At the AM05 level, RuPdGe (P4/nmm) (-1.5% biaxial strain in the (001) plane) shows a net magnetization of 0.00 μB/atom.

According to DFT (PBE), Ti3Ta2Nb2N7 (R3m, rhombohedral) (under 12 GPa) has a lattice parameter a of 3.020 Å, a c of 52.74 Å, a D_calc of 9.438 g/cm3, a mean NN distance of 2.133 Å, a shortest Nb nearest-neighbour distance of 2.174 Å and a longest Nb bond length in the first coordination shell of 2.210 Å.

At the DFT (PBE) level, a free-standing 2D crystal of CaZnCl4 shows a formation enthalpy of -1.81 eV per atom.

According to HSE06@PBE, m-ZrO2 has a calculated bandgap of 5.58 eV. In the lab, it shows a band gap of 5.5 eV.

According to PW91, Rb4Au7Sn2 (R-3m, rhombohedral) has a density of states within about 0.4 eV of the Fermi energy of 0.264 states/eV per atom.

According to optB88-vdW, C15 TiCo2 (Fd-3m) (-3% uniaxial strain along [001]) has a DOS at the Fermi level of 1.426 states/eV per atom.

At the PET-OMAD-S (machine-learned potential) level, Ta2O5 (Cmmm) (+3% uniaxial strain along [100]) shows an average volume per atom of 14.0 Å^3/atom. In the lab, unstrained Ta2O5 (Pmmm) shows a volume of 12.73 Å³/atom (diffraction).

According to WC, Ga2YB3N6 (P3m1, trigonal) has an electron band mass of 1.82 m0.

According to DFT (PBEsol), CuPt-ordered In2AsSb (R3m) (+1.6% biaxial strain in the (11-20) plane) (remark: doubtful) has a density of states within about 0.2 eV of the Fermi energy of 0.040 states/eV per atom.

According to DFT (PBE), Si5GeN8 (Pm, monoclinic) (ε_biax = -3% in the (001) plane) (remark: doubtful) has a hole eff. mass (directional harmonic avg.) of 1.409 m0.

At the GW (G0W0 from PBEsol) level, Ga2AlSb3 (P3m1, trigonal) shows a calculated bandgap of 0.80 eV.

According to DFT (PBE), Ba2ZrSnO6 (P4/mmm) (at 8 GPa, started as P4/mmm) has a calculated bandgap of 3.93 eV. In experiments on BaZr0.5Sn0.5O3 (alloy, Pm-3m) at ambient pressure, the band gap is 4.2 eV (UV-vis diffuse reflectance at room temperature).

At the r2SCAN meta-GGA level, SnSiO4 (C222_1, orthorhombic) (remark: doubtful: it includes the strain energy of another functional's geometry) shows a formation enthalpy of -2.23 eV per atom.

At the DFT (PBE) level, a free-standing 2D crystal of Pt3Te2 (ε_biax = +1% in plane) shows an E_strain of 3.482 meV per atom and a mean in-plane 2D stress (positive = tensile) of 1.949 N/m.

At the DFT-LDA level, Nb2TaCN2 (I4mm) shows a calculated bandgap of 0.00 eV.

According to DFT (PBEsol), AlGa3P4 (R3m) has an average volume per atom of 20.2 Å^3/atom.

According to rev-vdW-DF2, Ta2NbTe6 (Cm, monoclinic) (ε_biax = -0.75% in the (100) plane) has a density of states within about 0.2 eV of the Fermi energy of 0.369 states/eV per atom.

At the rev-vdW-DF2 level, trigonal Se (P3221) shows an average volume per atom of 25.9 Å^3/atom. Measurements on Se (P3221) find a volume of 27.26 Å³/atom (diffraction).

According to DFT (PBEsol), Sb (I4_1/amd, tetragonal) has a density of states within about 0.4 eV of the Fermi energy of 0.527 states/eV per atom.

At the DFT-LDA level, Fe3Ni (Pm-3m, cubic) (remark: doubtful) shows a D_calc of 9.665 g/cm3, a mean NN distance of 2.395 Å, a lattice parameter a of 3.387 Å and an average distance from the Ni site to its 12 nearest neighbors of 2.395 Å.

According to RPBE, CdZnS2 (P-4m2, tetragonal) (ε_biax = +1% in the (110) plane) has an E_strain of 1.026 meV per atom and an average in-plane stress (tensile positive) of 0.613 GPa.

At the MACE-MPA-0 (machine-learned potential) level, Ga3SbAs2 (P3m1) shows an elastic stiffness coefficient c44 of 23.59 GPa, a ν_VRH of 0.282, a HV (empirical estimate) of 3.984 GPa, an isotropic aggregate VP of 4.097 km s⁻¹, a shear sound speed (polycrystalline) of 2.258 km s⁻¹ and a Debye temperature from elastic wave velocities of 253.8 K.

At the DFT (PBE) level, L11 NiCu shows a mean carrier speed at the Fermi energy of 3.516 10⁵ m/s and a maximum spin magnetic moment on a single atom of 0.058 μB.

At the MACE-MPA-0 (machine-learned potential) level, VCo3 (I4/mmm, tetragonal) shows an elastic stiffness coefficient c44 of 135.3 GPa, a ν_VRH of 0.294, an isotropic aggregate VP of 6.513 km s⁻¹, a shear sound speed (polycrystalline) of 3.520 km s⁻¹ and a Debye temperature from elastic wave velocities of 524.9 K.

At the mBJ level, LiMg6InO8 (P4/mmm, tetragonal) (keeping the LiMg6GaO8 lattice) (remark: doubtful) shows a hole eff. mass (directional harmonic avg.) of 1.880 m0.

At the PET-OMAD-S (machine-learned potential) level, SnSi5Ge6 (P-4m2, tetragonal) shows a formation enthalpy of 0.04 eV per atom.

At the AM05 level, Ge3Si3C (Cm) shows a density of states within about 0.4 eV of the Fermi energy of 0.074 states/eV per atom.

According to HSE06@PBE, WHfSi2O8 (Imm2, orthorhombic) has a calculated bandgap of 1.47 eV.

According to SevenNet-l3i5 (machine-learned potential), ScAlN2 (P4/mmm) has a Voigt–Reuss–Hill shear modulus of 139.4 GPa, a Hill Young's modulus EH of 344.8 GPa, an elastic stiffness coefficient c11 of 425.4 GPa, an elastic stiffness coefficient c12 of 85.47 GPa, an elastic stiffness coefficient c13 of 150.4 GPa and an elastic stiffness coefficient c33 of 342.5 GPa.

According to GFN1-xTB (tight binding), α-Si3N4 (P31c) (-1% uniaxial strain along [1-100]) (remark: doubtful: it includes the strain energy of another functional's geometry) has an E_strain of 6.714 meV per atom.

According to DFT (PBEsol), 3C-SiC (F-43m, cubic) has a K0 of 221 GPa. When SiC (F-43m) is measured, the bulk modulus is 211 GPa (β (3C), 298 K, from elastic constants).

According to PET-OMAD-S (machine-learned potential), PbBrI (F-43m, cubic) (under 4 GPa) has an elastic stiffness coefficient c11 of 80.07 GPa, an elastic stiffness coefficient c12 of 35.71 GPa and an elastic stiffness coefficient c44 of 0.00 GPa.